First-principles data

* 2H-aluminium nitride: PET-MAD-S 1.6+D3(BJ) (machine-learned potential) cell volume per atom 10.3 Å^3/atom; vs experimental value: volume 10.43 Å³/atom (diffraction)
* orthorhombic NbWSi4 (Cmmm): SevenNet-0 (machine-learned potential) (remark: without LO-TO splitting) top zone-centre optical mode 325 cm-1
* zinc-blende gallium(III) antimonide: r2SCAN+D3(BJ) (remark: doubtful: it includes the strain energy of another functional's geometry) E_f -0.21 eV per atom; vs experimental value: formation enthalpy -41.9 kJ/mol
* In3Al2P3As2 (R3m), (11-20) surface, 4.1 Å film: WC conduction band minimum below the vacuum level 3.51 eV
* TiW7 (Cmmm), (010) surface, 6.7 Å film: DFT (r2SCAN) E_vac − EF 4.87 eV
* tetragonal Ba2ZrTiO6 (P4mm), neutral oxygen vacancy (V_O) (next to 2 Zr), 40-atom cell: DFT (LDA) avg. 1NN radial relaxation around the defect (+ outward, − inward) 0.017 Å, maximum host-atom displacement Δr_max 0.097 Å
* orthorhombic SrSnO3 (Pnma), (100) surface, 8.7 Å film: DFT (PBEsol) ionization energy 5.83 eV; vs experimental value: SrSnO3 (Pnma): ionisation energy 7.923 eV (film, 11 nm, in situ UPS)
* trigonal TaSiC2 (11-20) surface (P3m1), 6.4 Å film: DFT (PBE) surface energy γ 1.84 J m-2
* stishovite (silicon(IV) oxide), boron on the silicon site (B_Si), 1 in 8: DFT (LDA) unit-cell parameter a 4.200 Å, unit cell dimension c 2.647 Å, mean dopant-site bond length (CN = 6) 1.904 Å, relative change in volume per atom 0.816 %
* MgZn3S4 (P-43m): hybrid DFT (HSE06) (remark: doubtful: it includes the strain energy of another functional's geometry) energy relative to the composition-weighted average of ZnS and MgS in their F-43m forms 7.438 meV/atom
* tetragonal Li2ZnCdAs2 (P-4m2): PET-OMAD-S (machine-learned potential) Hill shear modulus 34.98 GPa, Young's modulus (Voigt–Reuss–Hill average) 86.18 GPa, energy relative to the composition-weighted average of LiCdAs and LiZnAs in their F-43m forms 6.827 meV/atom, Poisson's ratio νH in the Hill approximation 0.232, polycrystalline longitudinal elastic wave velocity vl 4.431 km s⁻¹, transverse acoustic velocity vT in polycrystalline form 2.619 km s⁻¹
* orthorhombic SnGeO4 (010) surface (Cmmm), 13.1 Å film: HSE06@PBE theoretical band gap 2.52 eV
* orthorhombic Sc6InN7 (Immm), neutral scandium vacancy (V_Sc) (site 3 of 3), 28-atom cell, from the pure elements: DFT (PBE) formation enthalpy 8.99 eV
* trigonal PtCrSb2 (10-10) surface (P-3m1), 10.7 Å film: DFT (PBE) E_vac − EF 4.61 eV
* PtCu5 (Cmmm), neutral Pt-on-Cu antisite (site 3 of 3), 36-atom cell, Pt-rich: PET-OMat-S (machine-learned potential) formation enthalpy -0.33 eV
* triclinic Si3GeS4Se4 (P1): DFT (LDA) (remark: doubtful) reciprocal of the direction-averaged inverse hole effective mass 0.509 mₑ
* RuFe2Ni (P4/mmm), (110) surface, 6.3 Å film: LDA (VWN) (remark: doubtful: it includes the strain energy of another functional's geometry) surface energy γ 2.68 J m-2
* tetragonal CoNi2S4 (I41/amd), neutral carbon at an interstitial site (C_i), 28-atom cell, from the pure elements: MACE-MPA-0 (machine-learned potential) formation enthalpy 2.69 eV
* hexagonal tantalum(III) nitride (10-10) surface (P-62m), 10.6 Å film: DFT (PBE) average nearest-neighbor distance 2.029 Å, vertical distance between the film's topmost and bottommost nuclei 9.033 Å, separation of the closest pair of atoms 1.927 Å
* B20 NiSi (P213), (001) surface, 11.3 Å film: DFT (PBE) E_vac − EF 4.71 eV; vs experimental value: NiSi (Pnma): work function 4.82 eV
* tetragonal Al5P4As (100) surface (I-4), 17.6 Å film: DFT (LDA) ionization energy 5.11 eV
* La3In, (111) film, about 9 Å thick, with Sn for the outermost In: DFT (LDA) E_vac − EF 3.29 eV
* tetragonal Hf3Ge2 (100) surface (P4/mbm), 7.1 Å film: DFT (PBEsol) surface energy γ 2.38 J m-2
* monoclinic Sn3Ge4Si2C (Cm): DFT (PBE) cell volume per atom 23.6 Å^3/atom
* trigonal Ge11Si (P3m1), gallium on the germanium site (Ga_Ge) (site 9 of 11), 9.09% Ga: DFT (PBE) theoretical energy separation between the highest filled and lowest empty states 0.000 eV
* rhombohedral lutetium oxide fluoride (0001) surface (R-3m), 12.4 Å film: LAK conduction band minimum below the vacuum level 1.99 eV
* hexagonal SnGe (P63/mmc): PET-OMat-S (machine-learned potential) E_f 0.19 eV per atom
* rhombohedral La2AlGaO6 (R-3): SevenNet-l3i5 (machine-learned potential) Hill shear modulus 79.24 GPa, Young's modulus (Voigt–Reuss–Hill average) 206.4 GPa, maximum zone-centre vibrational frequency of the computational cell 699.2 cm-1, energy relative to the composition-weighted average of LaAlO3 and LaGaO3 in their R-3c forms 5.234 meV/atom
* hexagonal Si3As3N (0001) surface (P63/m), 3.8 Å film: PBEsol+D3(BJ) (remark: doubtful: it includes the strain energy of another functional's geometry) surface energy γ 0.38 J m-2
* SiSn (P3m1), (11-20) surface, 4.2 Å film, hydrogen-capped: DFT (PBEsol) ionization energy 4.97 eV
* monoclinic InGa2Al3P6 (Cm): PET-OMat-S+D3(BJ) (machine-learned potential) Hill shear modulus 44.26 GPa, Young's modulus (Voigt–Reuss–Hill average) 112.4 GPa, maximum zone-centre vibrational frequency of the computational cell 439.0 cm-1, energy relative to the composition-weighted average of GaAlP2 and InAlP2 in their R3m forms -2.572 meV/atom
* hcp cobalt metal (0001) surface (P63/mmc), 14.1 Å film: DFT (PBE) average nearest-neighbor distance 2.444 Å, vertical distance between the film's topmost and bottommost nuclei 12.00 Å, separation of the closest pair of atoms 2.425 Å